DFT results

crystal, space group, method, calculated electronic band gap [eV], experiment
orthorhombic Ag3 Sn1 Sr2, Pmc2₁, r2SCAN, 0.00, -
tetragonal Al1 Ga4 N5, I4̄m2, HSE06, 3.41, "Al0.2Ga0.8N (alloy, wurtzite, P63mc): band gap = 3.88 eV (film, 295 K, optical transmission)"
orthorhombic Br3 Cd1 Tl1, Pnma, HSE06, 3.64, -
Cd4BeTe5, I-4, HSE06, 1.98, -
monoclinic O6 Si2 Ti1, C2/c, DD-r2SCANH, 6.75, -
triclinic Ca1 Cr7 Mn16 O32, P1, HSE06, 2.33, -
monoclinic S1 Se1 Si1, P2₁/c, HSE06 with spin-orbit coupling, 3.68, -
ilmenite-type TiSnO₃, R3̄, r2SCAN+rVV10, 1.26, "band gap = 1.82 eV (powder, diffuse reflectance)"
hexagonal Al1 Hf3 N2, P6₃/mmc, HSE06, 0.00, -
orthorhombic Ca3 Cl1 H5, Cmcm, HSE06, 2.97, -
α-P₄S₃, Pnma, DD-r2SCANH, 4.01, -
hexagonal O1 Zr3, P6₃22, r2SCAN, 0.00, -